Compound  Symmetry  System  Method  Result  lab value
Cu2InGaSe4  Ama2  -  DFT (PBE)  mass per unit volume 5.384 g cm⁻³; mean nearest-neighbour distance 2.450 Å; cell length a 8.184 Å; b 8.148 Å; cell parameter along the c axis 11.61 Å  -
1T-HfSe2  P-3m1  -  PBE+D3(BJ)  mass per unit volume 7.668 g cm⁻³; mean nearest-neighbour distance 2.669 Å; cell length a 3.718 Å; cell parameter along the c axis 6.087 Å; mean bond length between the Hf site and its 6 nearest neighbours 2.669 Å  density = 7.46 g/cm³, a = 3.76 Å (1T, single crystal, 20 K, electron diffraction in EELS spectrometer)
rhombohedral W3Hf2N5  R-3m, rhombohedral  -  DFT (PBEsol)  mass per unit volume 15.41 g cm⁻³; mean nearest-neighbour distance 2.183 Å; cell length a 3.206 Å; cell parameter along the c axis 35.54 Å; mean bond length between the W site and its 6 nearest neighbours 2.164 Å  -
orthorhombic MnHfCaSrO6  Pmmm, orthorhombic  -  DFT (PBEsol)  mass per unit volume 6.320 g cm⁻³; mean nearest-neighbour distance 2.074 Å; cell length a 3.981 Å; b 5.485 Å; cell parameter along the c axis 5.500 Å; mean bond length between the Hf site and its 6 nearest neighbours 2.015 Å  -
WVSeTe3  P3m1  -  rev-vdW-DF2  mass per unit volume 8.027 g cm⁻³; mean nearest-neighbour distance 2.652 Å; cell length a 3.496 Å; cell parameter along the c axis 13.61 Å; mean bond length between the V site and its 6 nearest neighbours 2.610 Å  -
rhombohedral ordered Mg0.4Cd0.6O  R3m, rhombohedral  -  DFT (PBEsol)  mass per unit volume 5.339 g cm⁻³; mean nearest-neighbour distance 2.073 Å; cell length a 3.412 Å; cell parameter along the c axis 43.11 Å; mean bond length between the Cd site and its 4 nearest neighbours 2.174 Å  -
cubic Os2CsO6  Fd-3m, cubic  -3% (001) biaxial strain  DFT (r2SCAN)  mass per unit volume 7.941 g cm⁻³; mean nearest-neighbour distance 2.027 Å; minimum distance from Os to its nearest neighbors 1.886 Å; longest Os–neighbour distance in the first coordination sphere 1.909 Å; out-of-plane strain normal to (001) 2.367 %  -
monoclinic SnSiO3  Cm, monoclinic  -  DFT (PBEsol)  mass per unit volume 4.875 g cm⁻³; mean nearest-neighbour distance 1.799 Å; cell length a 13.88 Å; b 2.785 Å; cell parameter along the c axis 6.866 Å; interaxial angle β in the conventional cell 90.90 deg  -
tetragonal hafnium orthosilicate  I-4m2, tetragonal  -  DFT-LDA  mass per unit volume 6.805 g cm⁻³; mean nearest-neighbour distance 1.818 Å; cell length a 3.682 Å; cell parameter along the c axis 9.739 Å; mean bond length between the Si site and its 6 nearest neighbours 1.821 Å  HfSiO4 (tetragonal, I41/amd): density = 7 g/cm³ (298 K)
trigonal TiSiC2  P3m1, trigonal  -  DFT (PBEsol)  mass per unit volume 3.583 g cm⁻³; mean nearest-neighbour distance 1.930 Å; cell length a 3.191 Å; cell parameter along the c axis 10.51 Å; mean bond length between the Ti site and its 4 nearest neighbours 2.002 Å  -
tetragonal SnPbRb2I6  P4/mmm, tetragonal  -  DFT (PBE)  mass per unit volume 4.107 g cm⁻³; mean nearest-neighbour distance 3.409 Å; cell length a 6.337 Å; cell parameter along the c axis 12.67 Å; mean bond length between the Rb site and its 12 nearest neighbours 4.481 Å  -
tetragonal AlInYAs3  I4mm, tetragonal  -  DFT (PBEsol)  mass per unit volume 5.785 g cm⁻³; mean nearest-neighbour distance 2.691 Å; cell length a 3.951 Å; cell parameter along the c axis 16.75 Å; average distance from the As site to its first coordination shell 2.762 Å  -
orthorhombic AgNb  Cmme, orthorhombic  -  DFT (PBEsol)  mass per unit volume 9.814 g cm⁻³; mean nearest-neighbour distance 2.764 Å; cell length a 3.435 Å; b 4.331 Å; cell parameter along the c axis 9.133 Å; mean bond length between the Nb site and its 14 nearest neighbours 2.996 Å  -
orthorhombic IrPtGeSi  Pmn21, orthorhombic  -  DFT (PBE)  mass per unit volume 12.99 g cm⁻³; mean nearest-neighbour distance 2.456 Å; cell length a 3.636 Å; b 5.562 Å; cell parameter along the c axis 6.168 Å; mean bond length between the Ir site and its 10 nearest neighbours 2.708 Å  -
rhombohedral ordered ZnS0.5Te0.5  R3m, rhombohedral  -  DFT (PBEsol)  mass per unit volume 5.136 g cm⁻³; mean nearest-neighbour distance 2.400 Å; cell length a 4.047 Å; cell parameter along the c axis 19.86 Å; mean bond length between the Zn site and its 4 nearest neighbours 2.485 Å  -
orthorhombic AlNaTe2  Amm2, orthorhombic  -  PBE+D3(BJ)  mass per unit volume 4.586 g cm⁻³; mean nearest-neighbour distance 2.760 Å; cell length a 3.874 Å; b 3.857 Å; cell parameter along the c axis 14.79 Å; mean bond length between the Na site and its 5 nearest neighbours 3.106 Å  -
cubic AgAl  Pm-3m, cubic  -  DFT (PBE)  mass per unit volume 6.606 g cm⁻³; mean nearest-neighbour distance 2.803 Å; cell length a 3.236 Å; shortest Ag nearest-neighbor distance 2.803 Å  -
monoclinic ReWSe4  P21/m, monoclinic  -  rev-vdW-DF2  mass per unit volume 9.006 g cm⁻³; mean nearest-neighbour distance 2.529 Å; cell length a 5.912 Å; b 3.290 Å; cell parameter along the c axis 13.05 Å; interaxial angle β in the conventional cell 94.81 deg  -
cubic cobalt rhodite  Fd-3m, cubic  -  DFT (PBEsol)  mass per unit volume 7.268 g cm⁻³; mean nearest-neighbour distance 1.971 Å; cell length a 8.438 Å; mean bond length between the Co site and its 4 nearest neighbours 1.941 Å  a = 8.495 Å (spinel)
trigonal B3NPAs  P3m1, trigonal  -  DFT (PBEsol)  mass per unit volume 4.054 g cm⁻³; mean nearest-neighbour distance 1.790 Å; cell length a 3.091 Å; cell parameter along the c axis 7.542 Å; average distance from the B site to its first coordination shell 1.869 Å  -
orthorhombic SnMo3Se8  Pmm2, orthorhombic  -  rev-vdW-DF2  mass per unit volume 6.538 g cm⁻³; mean nearest-neighbour distance 2.567 Å; cell length a 3.367 Å; b 12.78 Å; cell parameter along the c axis 6.127 Å; mean bond length between the Se site and its 3 nearest neighbours 2.604 Å  -
hexagonal ordered Sn0.5Ge0.5  P63mc, hexagonal  -  DFT (r2SCAN)  mass per unit volume 5.528 g cm⁻³; mean nearest-neighbour distance 2.649 Å; cell length a 4.318 Å; cell parameter along the c axis 7.117 Å; shortest Sn nearest-neighbor distance 2.649 Å  -
rhombohedral AlBi3O6  R3, rhombohedral  -  DFT (PBE)  mass per unit volume 8.499 g cm⁻³; mean nearest-neighbour distance 2.075 Å; cell length a 5.827 Å; cell parameter along the c axis 14.95 Å; mean bond length between the Bi site and its 6 nearest neighbours 2.420 Å  -
Sr2Cu5Cd5  P-6m2  -  DFT (PBE)  mass per unit volume 6.888 g cm⁻³; mean nearest-neighbour distance 2.748 Å; cell length a 5.866 Å; cell parameter along the c axis 8.536 Å; average distance from the Cu site to its first coordination shell 2.720 Å  -
rhombohedral HfZnO3  R3c, rhombohedral  -  DFT (r2SCAN)  mass per unit volume 8.451 g cm⁻³; mean nearest-neighbour distance 2.004 Å; cell length a 5.274 Å; cell parameter along the c axis 14.29 Å; mean bond length between the Hf site and its 6 nearest neighbours 2.081 Å  -
tetragonal NbZrCN  P4/mmm, tetragonal  ordered, space group P4/mmm, 33% unlike pairs  DFT (PBE)  mass per unit volume 7.400 g cm⁻³; mean nearest-neighbour distance 2.243 Å; cell length a 3.221 Å; cell parameter along the c axis 18.18 Å  -
cubic TaMgO3  Pm-3m, cubic  -  DFT (PBEsol)  mass per unit volume 6.737 g cm⁻³; mean nearest-neighbour distance 2.148 Å; cell length a 3.967 Å; mean bond length between the Mg site and its 12 nearest neighbours 2.805 Å  -
rhombohedral HgPbSeTe  R3m, rhombohedral  -  DFT (PBEsol)  mass per unit volume 9.195 g cm⁻³; mean nearest-neighbour distance 2.967 Å; cell length a 4.311 Å; cell parameter along the c axis 20.68 Å; mean bond length between the Hg site and its 6 nearest neighbours 2.962 Å  -
tetragonal AuNa3O3  P42/mnm, tetragonal  -  DFT (PBEsol)  mass per unit volume 5.214 g cm⁻³; mean nearest-neighbour distance 2.117 Å; cell length a 9.400 Å; cell parameter along the c axis 4.526 Å; mean bond length between the Au site and its 4 nearest neighbours 2.020 Å  density = 5.2 g/cm³, a = 9.465, c = 4.506 Å (single crystal, X-ray diffraction)
SnPt2Se6  P-3m1  -  PBE+D3(BJ)  mass per unit volume 8.379 g cm⁻³; mean nearest-neighbour distance 2.594 Å; cell length a 3.796 Å; cell parameter along the c axis 15.61 Å; mean bond length between the Se site and its 3 nearest neighbours 2.595 Å  -
tetragonal SnInCu6  P4/mmm, tetragonal  -  DFT (PBE)  mass per unit volume 8.783 g cm⁻³; mean nearest-neighbour distance 2.728 Å; cell length a 3.902 Å; cell parameter along the c axis 7.635 Å; mean bond length between the Cu site and its 12 nearest neighbours 2.739 Å  -
tetragonal indium  I4/mmm, tetragonal  -  DFT (PBEsol)  mass per unit volume 7.468 g cm⁻³; mean nearest-neighbour distance 3.251 Å  density = 7.31 g/cm³ (face-centred tetragonal, 293 K)